Crystal & Space group & System & Theory & Volume [Å³/atom] & experimental value \\
\hline
Ga3AlP4 & Amm2 & at 6 GPa & PBEsol & 19 & - \\
NiCo$_2$Mn$_3$Ge$_6$ & Cmmm & - & PET-OMat-S (machine-learned potential) & 15 & - \\
Al5P4Sb & I-4 & - & GFN1-xTB (tight binding) & 22 & - \\
cubic perovskite ZnKF$_3$ & - & - & PBEsol & 13 & volume 13.29 Å³/atom (diffraction) \\